PET-MAD-S 1.6+D3(BJ) (machine-learned potential) gives BaSnF₆ (Fm3̄m) (+1.6% isotropic strain within the (111) plane) an average volume per atom of 24 Å³/atom.
optPBE-vdW predicts that HgTe (P63/mmc) has an average volume per atom of 38 Å³/atom. As measured, HgTe (F-43m) has a volume of 33.70 Å³/atom (diffraction).
LDA predicts that SnHfS₃Te (P3m1) has an average volume per atom of 23 Å³/atom.
PET-OMat-S (machine-learned potential) gives MgAuP (P6₃/mmc) (12 GPa) an average volume per atom of 16 Å³/atom.
LDA gives LiGe2P3 (Cm) an average volume per atom of 20 Å³/atom.
PET-OMat-S (machine-learned potential) predicts that NaCu₃Se₂ (R3̄m) has an average volume per atom of 18 Å³/atom.
GGA-PBEsol predicts that InGa₃As₃P (R3m) has an average volume per atom of 23 Å³/atom.
MACE-MPA-0 (machine-learned potential) predicts that Ag5Pd5Sn2 (Pmmm) (Pmmm order with 67% unlike pairs) has an average volume per atom of 17 Å³/atom.
SevenNet-l3i5 (machine-learned potential) predicts that LuCu₆O₈ (Fm3̄m) has an average volume per atom of 13 Å³/atom.
SevenNet-0 (machine-learned potential) gives Co5CuTi6 (Cmmm) an average volume per atom of 13 Å³/atom.
PET-OMAD-S (machine-learned potential) gives Pd₃Cu₂ (R3̄m) an average volume per atom of 13 Å³/atom.
GGA-PBEsol gives WSi (P213) (+1.5% uniaxial strain along [111]) an average volume per atom of 14 Å³/atom.